Computed values

2H-AgInO2 [P63/mmc]; r²SCAN+rVV10; theoretical band gap: 0.8 eV [expt.: AgInO2 (R-3m): optical gap = 1.9 eV (optical onset)]